trirutile V2WO6 was studied in HSE06 hybrid DFT, where its calculated band gap equals 2.12 eV.

Within HSEsol, Li4 Mg1 Pt1 S4 (C2/m, #12) is found to have a calculated band gap of 2.19 eV.

Within HSE06 hybrid DFT, HfAl4C4 (P-3m1) is found to have a calculated band gap of 0.45 eV.

O16 Sr2 Zr7 (P-1, #2) was studied in r2SCAN meta-GGA, where its calculated band gap equals 4.14 eV.

Al1 Cu1 N4 W1 Zn1 (I-4, #82) was studied in HSE06 hybrid DFT, where its calculated band gap equals 2.29 eV.

O3 Ra1 Tc1 (Pm-3m, #221) was studied in HSE06 hybrid DFT, where its calculated band gap equals 2.64 eV.

KI (Pm-3m) was studied in G0W0 with spin-orbit coupling, where its calculated band gap equals 5.69 eV. Experiment gives KI (Fm-3m) a band gap of 6.1 eV.

C1 F2 Y2 (P63mc, #186) was studied in HSE06 hybrid DFT, where its calculated band gap equals 1.63 eV.

Within r2SCAN+U, Al3 Co1 O6 (R3, #146) is found to have a calculated band gap of 3.35 eV.

Within PBE0, Ca5 O6 Sr1 (C2/m, #12) is found to have a calculated band gap of 5.93 eV.

Within r2SCAN meta-GGA, O6 Ru1 Sb2 (P42/mnm, #136) is found to have a calculated band gap of 0.00 eV.

Cd2SeS (Pna21) was studied in HSE06 hybrid DFT, where its calculated band gap equals 1.85 eV.

Within PBE0, Cd3 O4 Sr1 (R-3c, #167) is found to have a calculated band gap of 1.69 eV.

ScSbTe3 (Fddd) was studied in HSE06 hybrid DFT, where its calculated band gap equals 0.85 eV.

La1 N5 Si3 (P212121, #19) was studied in HSE06 hybrid DFT, where its calculated band gap equals 4.72 eV. Experimentally, it has an optical gap of 4.5 eV (as the onset of absorption, at an unstated temperature, by diffuse reflectance).

B2 Mg2 O12 W1 Zr2 (C2, #5) was studied in r2SCAN meta-GGA, where its calculated band gap equals 3.42 eV.

Cu2NiO4 (C2/c) was studied in r2SCAN+U, where its calculated band gap equals 0.58 eV.

S1 Sn1 (P4/nmm, #129) was studied in HSE06 with spin-orbit coupling, where its calculated band gap equals 0.53 eV. In experiments on S1 Sn1 (Pnma), the band gap is 1.01 eV (powder, diffuse reflectance spectroscopy).

Be4 O7 Sr1 Tc1 (P63mc, #186) was studied in r2SCANh, where its calculated band gap equals 3.23 eV.

monoclinic InGaO3 (C2/m, #12) was studied in HSE06 hybrid DFT, where its calculated band gap equals 3.42 eV. In the lab, it shows a band gap of 3.3 eV (β-Ga2O3 type, approximate).

Within HSEsol, Hf1 Mg5 N8 Ta2 (P-1, #2) is found to have a calculated band gap of 1.91 eV.

Au1 F5 Pb1 (C2/c, #15) was studied in HSE06 hybrid DFT, where its calculated band gap equals 2.72 eV.

Re4 Si2 Y1 (Cmmm, #65) was studied in r2SCAN+rVV10, where its calculated band gap equals 0.00 eV.

Within r2SCANh, Lu2 S2 Sc2 Se2 Te3 (P-1, #2) is found to have a calculated band gap of 1.03 eV.

Ca3TlN (Pm-3m) was studied in r2SCAN meta-GGA, where its calculated band gap equals 0.00 eV.

Within r2SCAN+rVV10, magnesite (MgCO3) (R-3c, #167) is found to have a calculated band gap of 5.81 eV.

Within HSEsol, Cs4LiSn8TeI2Cl17 (P1) is found to have a calculated band gap of 2.84 eV.

Within HSE06 with spin-orbit coupling, As1 Ge2 Sb1 Se2 (P3m1, #156) is found to have a calculated band gap of 0.00 eV.

Al2 Ge7 Se1 (I-4m2, #119) was studied in HSE06 hybrid DFT, where its calculated band gap equals 0.39 eV.

Within HSE06 hybrid DFT, PdAl2O4 (I-42d) is found to have a calculated band gap of 2.83 eV.

Ca3 Li1 Mg5 P5 S1 (P3m1, #156) was studied in HSE06 hybrid DFT, where its calculated band gap equals 2.11 eV.

F6 Ga1 N1 O1 Zn1 (Pnma, #62) was studied in HSE06 hybrid DFT, where its calculated band gap equals 4.23 eV.